First-principles data

Calculations on SnSiGe2 (Pmm2) with HSE06 yield an average volume per atom of 25.0 Å³/atom.

Calculations on LuScIn (P4/nmm, no. 129) with PBEsol yield an average volume per atom of 25.0 Å³/atom.

With PET-OMat-S (machine-learned potential), we obtain for TiAgZnGa (Pmmm, no. 47) an average volume per atom of 16.2 Å³/atom.

Calculations on B$_2$Al$_2$NP$_3$ (C2, no. 5) with PBEsol yield an average volume per atom of 13.2 Å³/atom.

Calculations on stannic sulfide (Fd$\bar{3}$m, no. 227) with MACE-MPA-0 (machine-learned potential) yield an average volume per atom of 23.8 Å³/atom.

Calculations on Zn3Se2Te (Imm2) with r2SCAN yield an average volume per atom of 24.6 Å³/atom.

With HSEsol, we obtain for YScSi (P4/nmm) an average volume per atom of 22.3 Å³/atom.

Calculations on TaCu3 (Pm-3m) with HSE12 yield an average volume per atom of 13.9 Å³/atom.

Calculations on GeS₄Tl₂Zn (I-42m) with LDA yield an average volume per atom of 22.1 Å³/atom.

With PBEsol, we obtain for MgPb4S5 (Immm) an average volume per atom of 24.2 Å³/atom.

With PET-MAD-S 1.6 (machine-learned potential), we obtain for trilithium nitride (Pm$\bar{3}$m, no. 221) (uniaxial [001] strain of +2%) an average volume per atom of 14.7 Å³/atom. In experiments on unstrained Li3N (P6/mmm), the volume is 11.36 Å³/atom (diffraction).

Calculations on Zr$_8$Co$_2$CuNi (P422, no. 89) with PBEsol yield an average volume per atom of 17.8 Å³/atom.

Calculations on TiNbWAl (P4mm) (at 5 GPa) with r2SCAN yield an average volume per atom of 16.0 Å³/atom.

With r2SCAN, we obtain for MgRuPdIn (F$\bar{4}$3m, no. 216) an average volume per atom of 16.0 Å³/atom.

With PET-OMat-S (machine-learned potential), we obtain for CaLaPd$_2$As$_2$ (P$\bar{3}$m1, no. 164) (uniaxial [11$\bar{2}$0] strain of +1.2%) an average volume per atom of 22.3 Å³/atom.

Calculations on Ti2Pt2InSb (I-42d) with PET-OMat-S (machine-learned potential) yield an average volume per atom of 20.2 Å³/atom.

With PBEsol, we obtain for NbPt$_3$ (Pm$\bar{3}$m, no. 221) (-0.5% (001) biaxial strain) an average volume per atom of 15.4 Å³/atom. Experiment gives unstrained NbPt3 (P21/m) a volume of 15.35 Å³/atom (diffraction).

Calculations on MgHgZn$_3$Te$_5$ (R3m, no. 160) with PET-MAD-S 1.6 (machine-learned potential) yield an average volume per atom of 30.9 Å³/atom.

Calculations on ScZrTaO$_6$ (P4$_2$nm, no. 102) (+2.4% (001) biaxial strain) with HSE06 yield an average volume per atom of 12.5 Å³/atom.

With HSE06, we obtain for dicalcium stannate (Pbam, no. 55) (at a pressure of 12 GPa) an average volume per atom of 12.0 Å³/atom. In the lab, Ca2SnO4 (Pbam) at ambient pressure shows a volume of 13.02 Å³/atom (diffraction).

With SG4, we obtain for ZnSn4SeTe4 (I4mm) an average volume per atom of 28.1 Å³/atom.

With PBEsol, we obtain for PbCdSnTe$_3$ (P3m1, no. 156) an average volume per atom of 30.4 Å³/atom.

With HSE06, we obtain for Zr$_2$NbCo$_2$ (Immm, no. 71) an average volume per atom of 16.6 Å³/atom.

With HISS, we obtain for HfTa$_2$W$_3$C$_6$ (P4/mmm, no. 123) an average volume per atom of 10.7 Å³/atom.

With r²SCAN+D3(BJ), we obtain for HfNb$_2$N (P4/nmm, no. 129) an average volume per atom of 14.9 Å³/atom.

Calculations on Ge$_4$Sn (R3m, no. 160) with PBEsol yield an average volume per atom of 25.2 Å³/atom.

Calculations on GeSi$_7$ (P$\bar{4}$m2, no. 115) (+4.5% (001) biaxial strain) with r2SCAN yield an average volume per atom of 21.5 Å³/atom.

Calculations on ScAlSi (I4/mmm) with PBEsol yield an average volume per atom of 16.9 Å³/atom.

Calculations on Sr$_4$ZnIn (P4/mmm, no. 123) with optB88-vdW yield an average volume per atom of 37.8 Å³/atom.

With vdW-DF3-opt1, we obtain for seleninyl difluoride (P2$_1$/m, no. 11) (at a pressure of 4 GPa) an average volume per atom of 12.9 Å³/atom. In the lab, SeOF2 (Pca21) at ambient pressure shows a volume of 16.44 Å³/atom (diffraction).

With MS-B86bl, we obtain for Zr$_7$In (Fm$\bar{3}$m, no. 225) an average volume per atom of 22.9 Å³/atom.

Calculations on AuBiOS (Cmme) with OFR2 yield an average volume per atom of 18.1 Å³/atom.